According to HSE06@PBE, Al2InN3(11-20) surface (P3m1) (d_slab = 4.9 Å) has a valence band maximum below the vacuum level of 5.90 eV. At the GGA-PBEsol level, AlZnScO4(11-20) surface (R3m) (d_slab = 8.0 Å) shows a valence band maximum below the vacuum level of 5.89 eV. At the GGA-PBE level, c-boron phosphide(110) surface (d_slab = 19.2 Å) shows a valence band maximum below the vacuum level of 5.47 eV. At the r2SCAN+rVV10 level, the (100) surface of potassium tetrafluoroaluminate (KAlF4) (I-4m2) (d_slab = 11.0 Å) shows a valence band maximum below the vacuum level of 9.29 eV. According to LDA, the (001) surface of B-Ta2O5 (C2/c) (8.0 Å film) has a valence band maximum below the vacuum level of 8.60 eV. At the HSE06 level, an atomically thin sheet of ordered W0.5Mo0.5S2 (Cm) (2 layers thick) (remark: doubtful) shows a valence band maximum below the vacuum level of 5.70 eV. At the GGA-PBEsol level, beta-NbNO(010) surface (d_slab = 10.0 Å) shows a valence band maximum below the vacuum level of 3.11 eV. At the r²SCAN level, the (100) surface of thorium oxysulfide (ThOS) (P4/nmm) (d_slab = 9.8 Å) shows a valence band maximum below the vacuum level of 5.11 eV. Experiment gives SnO (P4/nmm) an ionisation energy of 4.65 eV (film, p-type, measured in air, photoelectron spectroscopy in air). According to rev-vdW-DF2, an atomically thin sheet of α-tin monoxide (1-layer-thick film) has a valence band maximum below the vacuum level of 5.61 eV. According to PBE+D3(BJ), an atomically thin sheet of indium monosulfide (InS) (R3m) (4 layers thick) (remark: doubtful) has a valence band maximum below the vacuum level of 5.86 eV. Experiment gives MoO3 (Pnma) an ionisation energy of 9.5 eV. At the GGA-PBEsol level, an atomically thin sheet of molybdenum trioxide-II (2 layers thick) shows a valence band maximum below the vacuum level of 8.45 eV. At the RPBE level, ordered Hf0.5Zr0.5O2(110) surface (I4_1/a) (d_slab = 3.6 Å) shows a valence band maximum below the vacuum level of 5.93 eV. Experimentally, CaF2 (Fm-3m) has an ionisation energy of 11.96 eV (printed as work function, counted from valence band top). At the GGA-PBE level, the (111) surface of calcium fluoride (CaF2) (Fm-3m) (d_slab = 6.2 Å) shows a valence band maximum below the vacuum level of 7.64 eV. According to r²SCAN, Cd2PCl(11-20) surface (P3m1) (d_slab = 8.6 Å) has a valence band maximum below the vacuum level of 5.48 eV. At the GGA-PBE level, an atomically thin sheet of ZrHf2S6 shows a valence band maximum below the vacuum level of 6.23 eV. According to GGA-PBE, the (100) surface of HfTiO4 (P-421m) (7.1 Å film) has a valence band maximum below the vacuum level of 7.56 eV. According to HSE06, Li4NF(001) surface (I4_1/a) (d_slab = 4.9 Å) has a valence band maximum below the vacuum level of 3.01 eV. At the MS2 level, an atomically thin sheet of CdCl2-type cobalt chloride (R-3m) (3 layers thick) shows a valence band maximum below the vacuum level of 6.91 eV. At the PW91 level, beta-silicon nitride(0001) surface (P6_3/m) (d_slab = 7.3 Å) shows a valence band maximum below the vacuum level of 5.82 eV. According to vdW-DF, a sheet of O1-NiO2 (P-3m1) (2 layers) has a valence band maximum below the vacuum level of 8.32 eV. According to GGA-PBE, the (110) surface of lithium hydride (LiH) (Fm-3m) (d_slab = 5.7 Å) has a valence band maximum below the vacuum level of 4.51 eV. According to revPBE+D3, an atomically thin sheet of ordered SnS1.5Se0.5 (Pmn2_1) (1-layer-thick film) (remark: doubtful) has a valence band maximum below the vacuum level of 6.15 eV. Experiment gives BiI3 (R-3) an ionisation energy of 6.3 eV (film, ultraviolet photoelectron spectroscopy). At the r2SCAN+rVV10 level, an atomically thin sheet of rhombohedral bismuth triiodide (3 layers thick) shows a valence band maximum below the vacuum level of 6.64 eV. According to r²SCAN, ordered Sn0.5Ge0.5(10-10) surface (P6_3mc) (d_slab = 7.4 Å, hydrogen termination) has a valence band maximum below the vacuum level of 4.62 eV.